InHOSe (P21/m, #11) by HSE06 -> calculated minimum direct energy gap 1.776 eV
PbSnO3 (lead metastannate) (R-3, #148) by HSE06 -> calculated minimum direct energy gap 4.422 eV; vs experiment: PbSnO3 (Fd-3m): band gap = 2.8 eV (powder, UV-vis diffuse reflectance)
scheelite-type calcium molybdenum oxide by DD-RSH-CAM -> calculated minimum direct energy gap 6.468 eV; vs experiment: band gap = 4.5 eV (tetragonal scheelite, single crystal, optical absorption)
Ag2ZnSiO4 (Pc, #7), +1.5% biaxial strain in the (001) plane by HSE06 -> calculated minimum direct energy gap 2.246 eV, energy difference ΔE with respect to the unstrained lattice 2.089 meV atom⁻¹, half-trace of the in-plane stress tensor (compression negative) 1.718 GPa
Zn2AlBiO6 (R3, #146) by PBEsol+SOC -> calculated minimum direct energy gap 1.057 eV
CaIn2SnO6 (R3) by HISS -> calculated minimum direct energy gap 4.360 eV
CuSn2GaO4 (C2/m, #12), +3% uniaxial strain along [001] by HSE06 -> calculated minimum direct energy gap 2.506 eV, energy difference ΔE with respect to the unstrained lattice 6.287 meV atom⁻¹, stress along the uniaxial loading direction (positive for tension) 4.611 GPa
TlNaAg2Se2 (P-3m1, #164), on the lattice of KNaAg2Se2 by HSE06 -> calculated minimum direct energy gap 0.715 eV
KAuCl2 (R-3m) by DD-RSH-CAM -> calculated minimum direct energy gap 7.914 eV
CdSe (cadmium(II) selenide) (R3m, #160) by optB88-vdW -> calculated minimum direct energy gap 0.489 eV; vs experiment: CdSe (hexagonal, P63mc): band gap = 1.74 eV
V4Co4SiGe3 (P-43m, #215), at 16 GPa by revM11 -> calculated minimum direct energy gap 6.574 eV
Mg2Cd3Te5 (R3m), -1% biaxial strain in the (10-10) plane by r2SCAN -> calculated minimum direct energy gap 1.651 eV; vs experiment: Cd0.6Mg0.4Te (alloy, F-43m): band gap = 2.35 eV (film, 5 K)